First-principles data

Ta2O5 in C2/m, neutral O vacancy (site 3 of 3), 28-atom cell by DFT-PBEsol → theoretical widest band gap in the vicinity of the Fermi level 2.599 eV, theoretical energy gap between occupied and unoccupied states 0.451 eV [measured: undoped Ta2O5 (phase not stated): band gap = 4.2 eV (300 K)]
indium monophosphide, thin (10-10)-oriented layer, about 10 Å thick by RPBE → work function Φ 5.32 eV
Pt3Pd2 in No. 12, (001) surface, 4.4 Å film by WC → density of electronic states g(E) within roughly 0.2 eV on either side of the Fermi level 1.982 states/eV per atom
Al4SnO8 in No. 12, neutral O vacancy (V_O) (next to 4 Al), 39-atom cell, from the pure elements by r2SCAN+D3(BJ) → defect formation energy 7.29 eV
Co3Pd in No. 44 by SevenNet-0 (machine-learned potential) → bulk modulus K 161 GPa
AlSnN2H in No. 187, neutral Sn antisite on the Al site (Sn_Al), 30-atom cell, from the pure elements by rSCAN (remark: doubtful: it includes the strain energy of another functional's geometry) → defect formation energy 3.11 eV
copper aluminium ditelluride in No. 166, neutral interstitial H atom (H_i), 28-atom cell, from the pure elements by PBE+D3 (remark: doubtful: it includes the strain energy of another functional's geometry) → defect formation energy 0.88 eV
Sr2FeO3Cl in No. 129, N incorporated on the O sublattice (N_O) (next to 2 Fe), 16.7% N by SCAN → density of electronic states g(E) within roughly 0.4 eV on either side of the Fermi level 0.111 states/eV per atom, spin polarisation of the electronic states near the Fermi level 10.15 %, net spin magnetisation per cell 8.973 μ_B, largest atomic spin magnetic moment 3.953 μ_B
wurtzite gallium monophosphide, neutral interstitial Li atom (Li_i), 36-atom cell, Ga-rich by PBE+D3 (remark: doubtful: it includes the strain energy of another functional's geometry) → defect formation energy 0.40 eV
RbMnSb in P4/nmm, (100) surface, 9.2 Å film by DFT-PBEsol (remark: not the ground state) → density of electronic states g(E) within roughly 0.2 eV on either side of the Fermi level 0.797 states/eV per atom, spin polarisation of the electronic states near the Fermi level -7.01 %, largest atomic spin magnetic moment 3.533 μ_B
AgCuAl6 in No. 47 by DFT-PBE (remark: doubtful) → density of electronic states g(E) within roughly 0.4 eV on either side of the Fermi level 0.304 states/eV per atom
TiSnSe4 in No. 12, ultrathin sheet, 3 layers by PBE+D3(BJ) → cleavage energy Ecl 0.42 J m-2
Ti4CN3 in Cmmm, neutral C-on-N antisite (site 1 of 2), 32-atom cell by DFT-r2SCAN → density of electronic states g(E) within roughly 0.4 eV on either side of the Fermi level 0.341 states/eV per atom
ZrSSe in No. 156, ultrathin sheet, 1 layer by HSE06@PBE → EA 4.70 eV
TaNb2C3 in No. 71 by vdW-DF-cx → density of electronic states g(E) within roughly 0.2 eV on either side of the Fermi level 0.340 states/eV per atom
sodium iron arsenide in No. 129, (100) surface, 9.7 Å film by DFT-PBE (remark: doubtful) → work function Φ 3.41 eV [measured: NaFeAs (P4/nmm): work function = 2.45 eV (on the (001) face, by laser photoemission, on a cleaved crystal)]